Simulation summary

crystal  symmetry  system  method  remark  result  observed
Na6ZnGe2  C2/m  (010) surface, 10.4 Å film  PBEsol+D3(BJ)  -  density of states within about 0.2 eV of the Fermi level 0.209 states/eV per atom  -
CuAu-I ordered InGaAs2  P-4m2  -  B3LYP  -  theoretical widest gap near the Fermi level 1.323 eV; theoretical gap between filled and empty levels 1.323 eV  Ga0.5In0.5As (alloy): band gap = 0.8 eV (polycrystal, 100 K, direct, n = 5e16 to 2.5e18 cm-3, photoconductivity)
KRbSeBr6  I-4m2  -  r²SCAN+rVV10  -  volume 31 Å³/atom  -
ordered Sn0.1875Si0.1875Ge0.625  Imm2, No. 44  -  GFN1-xTB (tight binding)  -  energy of mixing from Sn3Ge5 and Si3Ge5 in the Amm2 structure 7.338 meV/atom  -
orthorhombic Mo2NiB2  -  (010) face, 4.5 Å thick film  DFT (r2SCAN)  doubtful: it includes the strain energy of another functional's geometry  surface energy 3.1 J/m2  -
Ag10 Ni1 Pd1 Sn4  Fmm2, No. 42  -  DFT (LDA)  -  density of states within about 0.4 eV of the Fermi level 0.341 states/eV per atom  -
N3 Ti2 Zr1  P-3m1, No. 164  Ti_{Zr}^{0} center, cell size N_atoms = 24  DFT-PBE  -  mean outward shift of the defect site's first shell of neighbours -0.058 Å; largest shift of a host atom 0.058 Å  -
PbSnSTe  R3m  (11-20) surface, 6.5 Å film  DFT-PBEsol  -  surface energy 0.4 J/m2  -
Co2 Nb1 Sb2 Sc1  R3m, No. 160  -  PET-OMat-S (machine-learned potential)  -  shear modulus (Hill average) 76.22 GPa; Young's modulus (Hill average) 192.6 GPa; elastic constant C11 235.4 GPa; elastic constant C12 83.66 GPa; elastic constant C13 90.36 GPa; elastic constant C33 221.7 GPa  -
Hf1 O8 Si3  Immm, No. 71  -  LAK  -  theoretical band gap 4.5 eV  -
ordered SnBr0.5I1.5  P3m1, No. 156  Va_{Sn}^{0} center (next to 6 I), cell size N_atoms = 24  r²SCAN+rVV10  -  largest spin moment on one atom 0.142 μB  -
Ba2 N1  R-3m, No. 166  -  DFT-PBEsol  -  volume 34 Å³/atom  volume = 35.03 Å³/atom (293 K, diffraction)
ordered In0.6Al0.4P0.6As0.4  Cm, No. 8  -  DFT-PBEsol  -  lattice constant a 13.58 Å; lattice constant b 4.086 Å; lattice constant c 10.03 Å; density 4.403 g/cm³; mean distance to the nearest neighbour 2.443 Å; β of the conventional cell 119.7 °  -
C3 Hf1 N3 Nb3 Ti2  Cm, No. 8  -  LAK  -  density of states within about 0.4 eV of the Fermi level 0.297 states/eV per atom  -
ordered Ge0.5Si0.5O2  P2/c, No. 13  (001) face, 9.3 Å thick film  HSE06@PBE  -  theoretical band gap 5.3 eV  -
Al2 Ga3 In1 P6  C2, No. 5  -  DFT (r2SCAN)  doubtful  mean electron mass 0.37 m_e  -